{"formula": "CdZnSSe", "sg": "P3m1", "case": "+2% biaxial strain in the (0001) plane", "xc": "GGA-PBE", "remark": "doubtful", "static ε_r": 11}
{"formula": "rutile (titanium dioxide)", "case": "+1.5% shear strain between [001] and [100]", "measured": "unstrained TiO2 (rutile, P42/mnm): static permittivity 90 (microwave substrate)", "xc": "GGA-PBEsol", "remark": "doubtful", "static ε_r": 529}
{"formula": "rhombohedral BaTiO3", "sg": "R3m", "measured": "static permittivity 500 (trigonal, 173 to 203 K, approximate, below 1e8 Hz)", "xc": "GGA-PBE", "static ε_r": 31}
{"formula": "orthorhombic NaTaO3", "sg": "Pnma", "case": "at 8 GPa", "measured": "NaTaO3 (Pnma) at ambient pressure: static permittivity 113.8 (polycrystal, microwave measurement at 3.52 GHz)", "xc": "GGA-PBEsol", "static ε_r": 75}
{"formula": "ordered W0.5Mo0.5SSe", "sg": "P-6m2, hexagonal", "xc": "r2SCAN+D3(BJ)", "remark": "doubtful", "static ε_r": 12}
{"formula": "LiGaAsCl", "sg": "I212121", "xc": "GGA-PBE", "remark": "doubtful", "static ε_r": 21}
{"formula": "Na2CaOF2", "sg": "P4/mmm, tetragonal", "case": "+0.5% biaxial strain in the (001) plane", "xc": "GGA-PBEsol", "static ε_r": 6}
{"formula": "Hf2ZrTiO8", "sg": "Cmmm", "case": "-2.4% biaxial strain in the (010) plane", "xc": "GGA-PBEsol", "static ε_r": 52}
{"formula": "smithsonite (ZnCO3)", "sg": "R-3c", "case": "+1% biaxial strain in the (0001) plane", "measured": "unstrained ZnCO3 (smithsonite, R-3c): static permittivity 9.5", "xc": "GGA-PBEsol", "static ε_r": 10}
{"formula": "WSeTe", "sg": "P6_3mc, hexagonal", "case": "+1.5% biaxial strain in the (0001) plane", "xc": "PBE+D3(BJ)", "remark": "doubtful", "static ε_r": 16}
{"formula": "lanthanum copper oxyselenide", "sg": "P4/nmm, tetragonal", "case": "-0.5% biaxial strain in the (110) plane", "xc": "GGA-PBEsol", "static ε_r": 20}
{"formula": "calcium titanate", "sg": "P4mm, tetragonal", "case": "on the lattice of PbTiO3", "measured": "unstrained CaTiO3 (Pnma): static permittivity 167.7 (ceramic, 298 K, at 1 MHz)", "xc": "GGA-PBEsol", "remark": "doubtful", "static ε_r": 37}
{"formula": "3C-gallium phosphide", "case": "on the lattice of AlP", "measured": "unstrained GaP (zincblende, F-43m): static permittivity 11.1 (300 K)", "xc": "GGA-PBE", "static ε_r": 13}
{"formula": "wurtzite boron nitride", "case": "+2% biaxial strain in the (11-20) plane", "measured": "unstrained BN (hexagonal, P63/mmc): static permittivity 4 (ceramic, hot isostatically pressed, porosity up to 2%)", "xc": "PBEsol+D3(BJ)", "static ε_r": 7}
{"formula": "MgCdZn2Te4", "sg": "Pm", "xc": "GGA-PBEsol", "remark": "doubtful", "static ε_r": 11}
{"formula": "ordered Al1.5Ga0.5O3", "sg": "R3, rhombohedral", "case": "at 8 GPa", "xc": "GGA-PBEsol", "static ε_r": 11}